Calculated properties

Task: estimate the PET-OMat-S (machine-learned potential) result for Nd2CuO4-type La2PdO4.
Answer: mean atomic volume 15.1 Å3/atom
As measured, it has a volume of 14.82 Å³/atom (diffraction).